DFT results

* Zn3S2Se (space group No. 146): HSE06@PBE computed direct band gap 2.872 eV
* lead(II) bromide (space group No. 64): GW (G0W0 from PBE) computed direct band gap 3.756 eV [measured: PbBr2 (Pnma): optical gap 3.93 eV (8 K, two-photon excitation spectroscopy)]
* BaPO3 (space group No. 14), under uniaxial strain of -1.5% in the [100] direction: HSE06@PBE computed direct band gap 6.665 eV
* ordered Mg0.5Zn0.5O (space group No. 156): HSE06 computed direct band gap 3.076 eV [measured: Mg0.5Zn0.5O (alloy, P63mc): band gap 4.5 eV (film)]
* TlInS2-II (space group R-3m): PW91 computed direct band gap 1.080 eV [measured: TlInS2 (layered, C2/c): smallest direct gap 2.58 eV (10 K, absorption and reflection spectroscopy)]
* ordered WSe1.75S0.25 (space group No. 8): PBE0@PBE computed direct band gap 2.340 eV
* zirconium diselenide (space group No. 14): GW (G0W0 from PBE) computed direct band gap 1.335 eV [measured: ZrSe2 (P-3m1): smallest direct gap 1.61 eV]
* hafnia (space group No. 137), biaxial ε_∥ = +2%, (001) plane: GW (G0W0 from PBE) computed direct band gap 5.866 eV [measured: unstrained HfO2 (phase not stated): smallest direct gap 5.9 eV]
* ordered InP0.5As0.5 (space group No. 156): HSEsol computed direct band gap 0.849 eV
* ZrPtSe4 (space group No. 13), biaxial ε_∥ = -1%, (100) plane: rev-vdW-DF2 computed direct band gap 0.497 eV
* ordered TiSi0.5Ge0.5N2O (space group No. 1), biaxial ε_∥ = -0.5%, (001) plane: r2SCAN+rVV10 computed direct band gap 2.922 eV
* PbSc2ZrO6 (space group No. 14), in the unit cell of CaSc2ZrO6: HSE06 computed direct band gap 2.068 eV
* indium metaphosphate (space group No. 9), +1.6% biaxial strain in (001), no Poisson relaxation: PBE0@PBE computed direct band gap 6.887 eV
* auric oxide (space group No. 43): HSE06@PBE computed direct band gap 2.646 eV
* TiSiC2 (space group No. 186): PBE computed direct band gap 1.029 eV
* cesium sodium indium chloride (space group No. 225): GW (G0W0 from PBE) computed direct band gap 5.743 eV [measured: optical gap 4.9 eV (powder, UV-vis absorption)]